Compound	Space group	Method	Enthalpy of formation [eV atom⁻¹]	measured
nickel rhodium arsenide NiRhAs	P4/nmm	r2SCAN+rVV10	-0.44	-
Cs2LiInF6	R-3m	DFT (r2SCAN)	-3.01	-
rhombohedral NbLiO$_3$	R3c	DFT (PBE)	-2.57	formation enthalpy = -1342 kJ/mol (rhombohedral, powder, 298 K, oxide melt solution calorimetry with thermochemical cycle)
cesium mercury germanide Cs$_2$Hg$_3$Ge$_2$	I2$_1$3	HSE06+D3	-0.12	-
AgCoCl3	C2221	r2SCAN+rVV10	-0.84	-
Sc$_4$AsP$_2$	I$\bar{4}$2d	DFT (r2SCAN)	-1.42	-
Lu$_2$MnPd$_2$ intermetallic	Immm	DFT (r2SCAN)	-0.69	-
LuIrSn intermetallic	P$\bar{6}$2m	DFT (r2SCAN)	-0.89	-
double perovskite BiYBa$_2$O$_6$	-	r2SCANh	-2.66	-
Mn$_7$Rh$_3$ intermetallic	I4$_1$md	DFT (r2SCAN)	-0.32	-
cesium iron fluoride CsFeF$_3$	P$\bar{1}$	r2SCAN+U	-2.75	-
Cs2HfZr3O9	R3m	DFT (r2SCAN)	-3.24	-
iron gallium oxide FeGa$_2$O$_4$	I4$_1$/amd	r2SCAN+U+rVV10	-2.00	-
sodium gold iodide NaAuI$_2$	P$\bar{4}$2m	r2SCAN+rVV10	-0.68	-
CrMg$_2$PSe	P4/nmm	r2SCAN+rVV10	-0.89	-
sodium tantalum sulfide NaTa$_2$S$_4$	Pmm2	DFT (r2SCAN)	-1.38	-
Y4Zr3O12	P-1	DFT (PBE)	-3.53	-
TiNF	P4/nmm	hybrid DFT (HSE06)	-2.39	-
titanium vanadium hydride Ti$_2$VH$_7$	P$\bar{3}$m1	DFT (PBEsol)	-0.41	-
Sr2ScNbO6	Fm-3m	DFT (r2SCAN)	-3.40	-
potassium calcium beryllium fluoride K$_2$CaBeF$_6$	Fm$\bar{3}$m	DFT (r2SCAN)	-3.45	-
tantalum molybdenum sulfide Ta$_2$MoS$_6$	Cm	r2SCAN+rVV10	-1.12	-
As5N2S8Cl5	P1	r2SCAN+D4	-0.17	-
manganese aluminum oxide Mn$_7$Al$_2$O$_{10}$	P1	r2SCAN+U	-2.27	-